Computed values

We ran an estimate of Eu²⁺'s light (r2SCAN+U ΔSCF and a learned potential's force constants) on monoclinic Ca₃AlN₃ [P2₁/c, #14] and found that its predicted Stokes shift ΔS for Eu²⁺ is 0.41 eV and its est. emission FWHM (Eu²⁺, 300 K) is 268 meV. When a (0001)-oriented rhombohedral Ca₂Rh₃Si surface [R-3m, #166] is calculated with RPBE, the adsorption energy of intact N₂ (RPBE) is -0.36 eV. When hexagonal SrCu₄Al₆ [P-6m2, #187] is calculated with r2SCAN meta-GGA, the theoretical bandgap energy is 0.00 eV. We ran BEEF-vdW, on RPBE's structures on a (01-12)-oriented rhombohedral Ti₈C₄N surface [R-3m, #166] and found that its adsorption energy ΔE_H calculated with the BEEF-vdW functional is -1.06 eV. When monoclinic ZnSbO₂Cl [P2₁/m, #11] is calculated with a hybrid's calculation of manganese's light (HSE06 ΔSCF on r2SCAN+U's structure, scaled to measurement), the Eem(Mn²⁺) is 1.851 eV. When a (221)-oriented orthorhombic ThOsB₄ surface [Cmmm, #65] is calculated with r2SCAN+rVV10, the vacuum work function is 3.73 eV. We ran DFT-LDA on a (100)-oriented orthorhombic Sc₃Ag₄Al₄ surface [Immm, #71] and found that its vacuum work function is 3.79 eV. We ran r2SCAN meta-GGA on monoclinic YTa₃N₆ [P2₁/m, #11] and found that its bulk elastic modulus is 244 GPa. We ran r2SCAN meta-GGA on a (001)-oriented orthorhombic TmMg₇ surface [Cmcm, #63] (remark: on (001), next to Mg and Tm) and found that its r2SCAN energy of H₂ fragments coadsorbed on neighboring sites is -1.17 eV. When monoclinic Cs₃CdTe₃ [C2/m, #12] is calculated with r2SCAN meta-GGA, the r2SCAN-calculated ε_inf is 4.66. When orthorhombic CuInTeS [I2₁2₁2₁, #24] is calculated with r2SCAN+rVV10, the density ρ is 5.57 g cm⁻³, the energy relative to the most stable decomposition products is 48 meV per atom and the E_coh is 3.51 eV per atom. We ran r2SCAN+rVV10 on a (110)-oriented orthorhombic AgTe₅ surface [Cmcm, #63] and found that its vacuum work function is 4.79 eV. When a (11-20)-oriented hexagonal Ba₃Cr₂MoO₉ surface [P6₃/mmc, #194] (slab: large) is calculated with RPBE, the hydrogen adsorption energy calculated with the RPBE functional is -0.333 eV. When monoclinic AgCuSnTe₃ [P2₁/m, #11] is calculated with HSE06 hybrid DFT, the theoretical bandgap energy is 0.00 eV. When a (118)-oriented tetragonal SrZnBi₂ surface [I4/mmm, #139] is calculated with GGA-PBEsol, the vacuum work function is 3.54 eV. We ran r2SCAN meta-GGA on SrCdAl3 [I-4m2] and found that its density ρ is 4.05 g cm⁻³, its energy relative to the most stable decomposition products is 7 meV per atom, its E_coh is 2.99 eV per atom and its density of states at the Fermi level is 0.22 per eV per atom.